Calculations on TiSnSr₂O₆ (Pmm2, #25) with DFT (PBEsol) yield a length of lattice vector a of 3.987 Å, a lattice parameter b of 7.931 Å, a lattice constant c of 4.012 Å, a theoretical density of 5.731 g/cm³ and a nearest-neighbor distance averaged over all atoms of 2.095 Å.

With DFT (PBE), we obtain for h-WO₃ (P6/mmm, #191) (remark: doubtful: it includes the strain energy of another functional's geometry) an energy relative to the P21/c phase of 38.18 meV per atom.

Calculations on SnPtS4 (P3m1) with HSE06@PBE yield a computed electronic band gap of 1.39 eV.

With DFT (r2SCAN), we obtain for cubic perovskite ZnKF₃ (Pm3̄m, #221) (-2.4% uniaxial strain parallel to [001]) a static dielectric constant κ of 8.3. Experimentally, unstrained ZnKF3 (Pm-3m) has a static permittivity of 8.6 (single crystal, infrared reflectivity at room temperature).

Calculations on SbGa₇PAs₇ (Cm, #8) with DFT (PBE) yield an electronic DOS in a window of about ±0.4 eV centered on the Fermi energy of 0.102 states/eV per atom.

Calculations on CdPbSi2O7 (C2) with GW (G₀W₀@PBEsol) yield a computed electronic band gap of 2.30 eV.

With GW (G₀W₀@PBE), we obtain for TiGe (F4̄3m, #216) (remark: doubtful: the step to a band edge, which was taken from another method's bands, may not hold here) a computed electronic band gap of 0.44 eV.

With DFT (PBE), we obtain for In₂Sc₃N₅ (C2/m, #12) (+0.5% uniaxial strain parallel to [001]) a mean atomic volume of 12.3 Å³ per atom.

With rSCAN, we obtain for ScLaO₃ (C2/m, #12) ((100) plane strained biaxially by -1.5%, remaining dimensions unchanged) a computed electronic band gap of 3.45 eV. In the lab, unstrained ScLaO3 (Pnma) shows a band gap of 6.0 eV (onset of optical conductivity).

With PW91, we obtain for SnInCdAu₂ (P6̄m2, #187) an electronic DOS in a window of about ±0.2 eV centered on the Fermi energy of 0.354 states/eV per atom.

With DFT-LDA, we obtain for WZrC₂ (P6̄m2, #187) a formation energy per atom of -0.50 eV per atom.

With DFT (PBE), we obtain for CoB (Pnma, #62) (-1.2% uniaxial strain parallel to [010]) a length of lattice vector a of 5.204 Å, a lattice parameter b of 3.028 Å, a lattice constant c of 3.934 Å, a theoretical density of 7.474 g/cm³, a nearest-neighbor distance averaged over all atoms of 1.961 Å and a shortest Co–neighbor distance in the first coordination shell of 2.093 Å. Experimentally, CoB (Pnma) has a = 5.247, b = 3.045, c = 3.954 Å (Guinier powder XRD, on the paper's own axes). Experimentally, unstrained CoB (orthorhombic, Pnma) has a density of 7.25 g/cm³.

With DFT (PBE), we obtain for Ga₂FeGd (Cmmm, #65) a computed electronic band gap of 0.00 eV.

With MS2, we obtain for InPd₂Ge (Pmn2₁, #31) an electronic DOS in a window of about ±0.2 eV centered on the Fermi energy of 0.312 states/eV per atom.

Calculations on Al2SeS (P-6m2) with PET-OMat-S+D3(BJ) (machine-learned potential) yield a single-crystal elastic constant C44 of 8.90 GPa.

Calculations on Bi (Pm3̄m, #221) (at 10 gigapascals) with DFT (PBE) yield a length of lattice vector a of 3.114 Å, a theoretical density of 11.49 g/cm³, a nearest-neighbor distance averaged over all atoms of 3.114 Å and a ⟨dNN⟩ (Bi site, 6-fold coordination) of 3.114 Å. When Bi (native bismuth, R-3m) at ambient pressure is measured, the density is 9.8 g/cm³.

With optB88-vdW, we obtain for GePtS₂Se₂ (P3m1, #156) ((0001) plane strained biaxially by +3%, remaining dimensions unchanged) (remark: doubtful: the average over energy may be far from the value at the Fermi level itself, and can even change the other way) an electronic DOS in a window of about ±0.4 eV centered on the Fermi energy of 0.193 states/eV per atom.

Calculations on Al₂Mn₃Ta₃ (R3m, #160) with PET-OMat-S (machine-learned potential) yield a mean atomic volume of 14.6 Å³ per atom.

Calculations on Sc₂Ge₂Te₅ (P3̄m1, #164) with DFT (PBE) yield a computed minimum direct energy gap of 0.839 eV.

Calculations on Ru₂SrBaO₆ (P4/mmm, #123) ((100) plane strained biaxially by -1.5%, remaining dimensions unchanged) with DFT (PBEsol) (remark: doubtful) yield an electronic DOS in a window of about ±0.2 eV centered on the Fermi energy of 0.552 states/eV per atom and a largest on-site spin moment of 1.053 μ_B.

With PET-OMat-S (machine-learned potential), we obtain for Sn₅SSe₄ (R3̄m, #166) a formation energy per atom of -0.44 eV per atom.

Calculations on AlB₇N₆As₂ (Pm, #6) (in the unit cell of AlB₇N₆P₂) with PBE+D3(BJ) yield a nearest-neighbor distance averaged over all atoms of 1.607 Å and an average distance from the As site to its first coordination shell of 2.492 Å.

Calculations on InSc₄N₅ (R3̄m, #166) (under biaxial strain of +2% in the (0001) plane) with DFT (PBEsol) yield a CBM effective mass of 0.38 m₀.

Calculations on In₃Ga₂ScN₆ (C2/m, #12) (+3% [001] uniaxial strain, lateral dimensions fixed) with DFT (PBEsol) (remark: doubtful) yield a hole conductivity effective mass (directional harmonic mean) of 0.609 m₀.